compound & space group & system & theory & remark & result & lab value \\
\hline
Mg$_{5}$O$_{7}$Zn$_{2}$ & #12 & - & rigid-ion Morse (force field) & - & bulk modulus B 174 GPa & - \\
In & #220 & (001) surface, film 9.0 angstroms in thickness & WC & doubtful: it includes the strain energy of another functional's geometry & surface energy 0.56 J m-2 & In (I4/mmm): mean surface energy = 0.674 J/m² (high temperature, near melting point) \\
CoOs$_{5}$ & #155 & - & PET-OMat-S (machine-learned potential) & - & bulk modulus B 346 GPa & - \\
Mg$_{2}$O$_{6}$SiSn & #146 & - & PBE & - & average high-frequency dielectric constant 3.581; n$_{∞}$ (orientational average) 1.892; birefringence (n$_{e}$ − n$_{o}$) -0.112 & - \\
In$_{2}$N$_{4}$ScY & #166 & (11$\bar{2}$0) surface, film 6.7 angstroms in thickness & PBEsol & - & average nearest-neighbor distance 2.166 Å; film thickness t from the outermost nuclear positions 5.125 Å; minimum distance between any two atoms 2.065 Å & - \\
Ca$_{3}$GeO & #74 & neutral Ca vacancy (11-fold site), 30-atom host supercell, chemical potentials taken from the elemental phases & r2SCAN+D3(BJ)-ATM & doubtful: it includes the strain energy of another functional's geometry & E$_{f}$ 2.46 eV & - \\
Cu3Au-type MnNi$_{3}$ & - & - & PBEsol & - & a-axis lattice constant 3.505 Å; crystallographic density D$_{x}$ 8.911 g/cc; average nearest-neighbor distance 2.478 Å; minimum distance between any two atoms 2.478 Å & a = 3.59 Å (295 K) \\
MgO & - & (110) slab, about 10 Å thick, with nickel in place of the outermost magnesium & r2SCAN & - & E$_{vac}$ − E$_{CBM}$ 4.76 eV & - \\
AgNaO & #216 & (110) surface, film 3.9 angstroms in thickness & RPBE & - & E$_{vac}$ − E$_{CBM}$ 3.65 eV & - \\
GeNi$_{2}$Pt$_{2}$Si$_{3}$ & #107 & - & PET-OMat-S (machine-learned potential) & - & V/N 13.7 Å³/atom & - \\
NbO$_{4}$Y & #4 & (100) surface, film 15.3 angstroms in thickness & HSE06+D3(BJ)-ATM & - & calculated band gap 4.02 eV & bulk NbO4Y (monoclinic fergusonite, C2/c): band gap = 4.55 eV (powder, UV-vis diffuse reflectance) \\
SSeZr & #156 & atomically thin sheet, 2-layer & PBE+D3(BJ) & - & m$_{h}$* (harmonic average over directions) 0.210 m_e & - \\
AlB$_{2}$InP$_{4}$ & #38 & - & PET-MAD-S 1.6 (machine-learned potential) & - & formation energy per atom -0.17 eV atom⁻¹ & - \\
BiAs & R3m & - & PBEsol & - & V/N 27.2 Å³/atom & - \\
GeN$_{2}$Sn & #46 & (010) surface, film 3.9 angstroms in thickness & PBE & - & surface energy 0.96 J m-2 & - \\
MgS & #156 & neutral S-on-Mg antisite defect (site 7 of 8), Mg-rich environment, 64 atoms per supercell & PBEsol & doubtful: it includes the strain energy of another functional's geometry & E$_{f}$ 7.49 eV & - \\
Cl$_{4}$CsK$_{3}$ & #221 & neutral K-on-Cs antisite defect, 32-atom supercell & HSE06 & - & calculated max. energy gap near E$_{F}$ 5.830 eV; calculated energy gap between occupied and unoccupied states 5.830 eV & - \\
InAlN2 & P3m1 & neutral N interstitial, 36-atom cell, from the pure elements & LDA & doubtful: it includes the strain energy of another functional's geometry & E$_{f}$ 1.98 eV & - \\
Ga$_{2}$SSe & #160 & As-for-S substitution (site 1 of 2), 1 out of 8 & LDA & - & calculated max. energy gap near E$_{F}$ 0.638 eV; calculated energy gap between occupied and unoccupied states 0.000 eV & - \\
ε-NTa & #189 & (10$\bar{1}$0) surface, film 12.0 angstroms in thickness & PBEsol & - & surface energy 2.99 J m-2 & - \\
As$_{2}$Ga$_{5}$P$_{3}$ & #160 & - & r2SCAN & - & calculated band gap 1.58 eV & GaAs0.4P0.6 (alloy, F-43m): band gap = 2.1 eV (300 K) \\
zircon-type HfO$_{4}$Si & - & (110) surface, film 7.0 angstroms in thickness & PBEsol & - & average nearest-neighbor distance 1.721 Å; film thickness t from the outermost nuclear positions 6.529 Å; minimum distance between any two atoms 1.629 Å & - \\
rock salt MgSe & - & (001) surface, film 5.4 angstroms in thickness & PBEsol & - & calculated band gap 2.42 eV & bulk MgSe (zincblende, F-43m): band gap = 4.0 eV \\
Hf2Ta3C5 & I4/mmm & - & PBE & - & formation energy per atom -0.80 eV atom⁻¹ & - \\
rutile HfO2 & P42/mnm & (100) surface, 4.9 Å film & HSE06@PBE & - & valence band maximum below the vacuum level 8.93 eV & - \\
CoCu$_{2}$ & #225 & (110) surface, film 7.8 angstroms in thickness & PBE & - & surface energy 1.07 J m-2 & - \\
Cd$_{2}$F$_{6}$Sn & #139 & - & PBE & - & calculated band gap 1.59 eV & - \\
CaSi$_{4}$Sr & #13 & - & r2SCAN & - & crystallographic density D$_{x}$ 3.059 g/cc; average nearest-neighbor distance 2.586 Å; a-axis lattice constant 6.177 Å; b lattice parameter 6.187 Å; lattice parameter c 7.482 Å; angle between the a and c axes of the conventional cell 114.3 deg & CaSi4Sr (P-3m1): density = 2.93 g/cm³ (directly measured density) \\
Ga8Se7S & - & neutral Se vacancy (site 1 of 3) in a sheet, 32-atom cell & HSE06@PBE & - & calculated max. energy gap near E$_{F}$ 1.484 eV; calculated energy gap between occupied and unoccupied states 1.484 eV & - \\
GaInN$_{2}$ & #122 & (110) surface, film 3.4 angstroms in thickness & PBE0@PBE & - & E$_{vac}$ − E$_{CBM}$ 3.67 eV & - \\
Ruddlesden-Popper Ba2PbO4 & I4/mmm & - & PBE & - & formation energy per atom -1.97 eV atom⁻¹ & - \\
As$_{4}$MgSi$_{2}$Zn & #82 & Ga-for-Si substitution (site 1 of 2), 12.5% Ga doping & r2SCAN & - & calculated max. energy gap near E$_{F}$ 1.593 eV; calculated energy gap between occupied and unoccupied states 0.000 eV & - \\